First-principles data

1. Sr3Er2Ru12O36 in R-3m: HSE (remark: 4f levels left out) calculated band gap 2.21 eV
2. ThZrSe2S2 in P2/m: HSE calculated band gap 2.03 eV
3. HgGaBiSe in P6₃mc: r²SCAN+rVV10 calculated band gap 0.00 eV
4. KClO₃ in I-42m: DD-RSH-CAM calculated band gap 9.40 eV; vs experiment: KClO3 (P21/m): band gap 8.0 eV (reflection and photoemission yield spectra)
5. Y2FeNi in I41md: r²SCAN calculated band gap 0.00 eV
6. Ba₂AuAs in Fm-3m: HSE calculated band gap 0.92 eV
7. YScZrO₅ in P2₁/c: r²SCAN calculated band gap 4.52 eV
8. Th₃Ni₃Bi₄ in P4/nmm: r²SCAN calculated band gap 0.00 eV
9. NiTi2V2N3 in P63/mmc: r²SCAN calculated band gap 0.00 eV
10. NiGe in P2₁3: r²SCAN calculated band gap 0.00 eV
11. MgGeN₂ in R-3m: HSE calculated band gap 3.76 eV; vs experiment: MgGeN2 (Pna21): band gap 4.28 eV (film, optical transmittance)
12. CaSO₄ in Cm: DD-r²SCANH calculated band gap 9.93 eV
13. TiNb₂O₇ in P2₁/c, treated as non-magnetic: r²SCAN+rVV10 calculated band gap 2.55 eV
14. BeMoN2 in R3m: HSE calculated band gap 1.75 eV
15. YGaTeO6 in Pc: r²SCAN calculated band gap 2.47 eV
16. Li₄AsH in Cmc2₁: HSE calculated band gap 2.34 eV
17. Li₂FeO₃ in C2/m: r²SCAN+U calculated band gap 0.35 eV
18. Cs2BaFeI5F in Cm: r²SCAN+U calculated band gap 2.84 eV
19. La₃SbTe₃ in R3c: HSE06 with spin-orbit coupling calculated band gap 0.84 eV
20. Fr3KPt2BiSb3 in Pm: G0W0 with spin-orbit coupling calculated band gap 1.04 eV
21. BaIr(PO4)2 in C2/m: HSE calculated band gap 1.56 eV
22. TaNbO₄ in I4₁md: r²SCAN calculated band gap 0.37 eV
23. RbTlI2Br2 in Pnna: HSE calculated band gap 2.55 eV
24. AlN in Pnma, treated as non-magnetic: r²SCAN calculated band gap 4.11 eV; vs experiment: AlN (phase not stated): band gap 5.9 eV (298 K, listed as indirect)
25. TiW2Ni in Pmma: r²SCAN calculated band gap 0.00 eV
26. Mg₂CdBi₂ in P2/m: r²SCAN+rVV10 calculated band gap 0.00 eV
27. Ca₂CuIn in P-3m1: r²SCAN calculated band gap 0.00 eV
28. Al3NTe3 in P63/m: r²SCAN+rVV10 calculated band gap 2.06 eV
29. YIn(BO3)2 in R-3: evGW0 calculated band gap 7.04 eV
30. β-TeO₂: HSE06+D3 calculated band gap 3.34 eV; vs experiment: optical gap 3.7 eV (optical absorption)
31. Ga5As3P2 in C2: HSE calculated band gap 1.84 eV; vs experiment: GaAs0.6P0.4 (alloy, F-43m): band gap 1.91 eV (300 K)
32. GeSb₂O₇ in C222₁: r²SCAN+rVV10 calculated band gap 1.55 eV